Calculated properties

Within CHGNet 0.3.0 (machine-learned potential), NbTi$_{9}$ (space group P$\bar{6}$m2, #187) (under 5 GPa) is found to have a volume of 16.7 Å³/atom.
Within PET-MAD-S 1.6+D3(BJ) (machine-learned potential), W$_{4}$SeS$_{7}$ (space group Cm, #8) ((100) biaxial strain, ε = -2.4%) is found to have a volume of 17.6 Å³/atom.
yttrium orthoscandate (YScO$_{3}$) (space group C2/m, #12) (under 12 GPa) was studied in PBE, where its volume equals 11.7 Å³/atom.
Within LDA, GeO2 (space group P3121) (at 6 GPa) is found to have a volume of 11.4 Å³/atom. When GeO2 (P42/mnm) at ambient pressure is measured, the volume is 9.23 Å³/atom (diffraction).
Within r²SCAN+rVV10, AuTh$_{2}$ (space group I4/mcm, #140) is found to have a volume of 27.5 Å³/atom. Experimentally, it has a volume of 27.79 Å³/atom (diffraction).
Within r²SCAN, Nb$_{2}$Zr$_{2}$HfN$_{5}$ (space group R3m, #160) (+1% uniaxial strain parallel to [0001]) is found to have a volume of 11.5 Å³/atom.
Within non-SCC DFTB (tight binding), beta-cristobalite SiO2 (space group I-42d) (-0.5% biaxial strain in the (001) plane) is found to have a volume of 14.0 Å³/atom. As measured, unstrained SiO2 (P3221) has a volume of 12.55 Å³/atom (diffraction).
Ta2O5 (space group I4/mmm) was studied in PBEsol, where its volume equals 18.9 Å³/atom. In experiments on Ta2O5 (Pmmm), the volume is 12.73 Å³/atom (diffraction).
InB$_{7}$N$_{8}$ (space group Cmm2, #35) was studied in LDA, where its volume equals 9.6 Å³/atom.
Within revTPSS, Ni$_{3}$RuSi$_{8}$ (space group C2/m, #12) (under 4.5 GPa) is found to have a volume of 13.0 Å³/atom.
theta-CuAl$_{2}$ (space group I4/mcm, #140) (under 3 GPa) was studied in PET-MAD-S 1.6 (machine-learned potential), where its volume equals 14.1 Å³/atom. In the lab, CuAl2 (I4/mcm) at ambient pressure shows a volume of 14.96 Å³/atom (diffraction).
GdYO2 (space group R3m) (-1% biaxial strain in the (0001) plane) was studied in PBE, where its volume equals 18.8 Å³/atom.
zinc-blende ZnSe was studied in PBE+D3(BJ), where its volume equals 22.6 Å³/atom. Experimentally, it has a volume of 22.55 Å³/atom (diffraction).
Ga$_{2}$Al$_{3}$As$_{3}$Sb$_{2}$ (space group R3m, #160) was studied in PBE, where its volume equals 26.1 Å³/atom.
AgMo (space group Cmmm, #65) ((001) biaxial strain, ε = +0.8%) was studied in MACE-MPA-0 (machine-learned potential), where its volume equals 16.7 Å³/atom.
Al$_{2}$LiNaO$_{4}$ (space group Pc, #7) ((100) biaxial strain, ε = -1%) was studied in MACE-MPA-0 (machine-learned potential), where its volume equals 11.7 Å³/atom.